formula  symmetry  case  theory  remark  result  experimental value
CaRuRhC2  I-4m2, #119  (100) face, 14.8 Å thick  LDA  -  calculated electronic band gap 0.00 eV  -
Nb2Ru  P-3m1  (10-10) surface, 11.7 Å film  r²SCAN  -  electronic density of states near the Fermi level (within about 0.2 eV) 0.814 states/eV per atom  -
YAu8Al4  P-1  neutral Y-on-Au antisite (next to 4 Al, 5 Au and 1 Y), 26-atom cell  r²SCAN  -  mean radial shift ⟨Δr⟩ of the defect's first neighbours (negative if inward) 0.067 Å; maximum host-atom displacement 0.489 Å  -
NaCl-type SnSe  -  silicon dopant on a selenium site, site fraction 1/16  r²SCAN  doubtful  energy of substitution 2.24 eV  -
CoGe  R-3m, #166  -  PBEsol  -  calculated electronic band gap 0.00 eV  CoGe (P213): band gap 0 eV (metallic, no gap)
Na2SrO2  P-3m1, #164  (11-20) face, 11.2 Å thick  MACE-MPA-0+D3(BJ) (machine-learned potential)  -  surface energy per unit area 1.07 J/m2  -
L12 Pt3Sn  Pm-3m  Si substituting for Sn, 12.5% Si  r²SCAN  -  length of lattice vector a 4.008 Å; average nearest-neighbor distance at the 12-coordinate dopant site 2.778 Å; atomic volume change ΔΩ/Ω_0 -1.269 %  -
Ru3IrCo3  P3m1  Mn substituting for Ru (site 6 of 6), 16.7% Mn  PBEsol+DMFT  -  largest paramagnetic-state d-shell local moment at long times 0.895 Bohr magnetons; largest instantaneous d-shell magnetic moment 2.286 Bohr magnetons  -
BaLa2Pt  R-3m  (11-20) surface, 10.6 Å film  HISS  -  electronic density of states near the Fermi level (within about 0.2 eV) 1.263 states/eV per atom  -
Mg2YNi  -  (001) film, about 12 Å thick (on the ordered crystal's own axes)  LDA  -  electronic density of states near the Fermi level (within about 0.2 eV) 0.578 states/eV per atom  -
Y4ZnGa3  Pmm2, #25  -  BEEF-vdW  -  electronic density of states near the Fermi level (within about 0.4 eV) 0.993 states/eV per atom  -
V4Rh4Co  I4/mmm  Cu substituting for Rh, 1 in 12  HSE06  -  energy of substitution 1.25 eV  -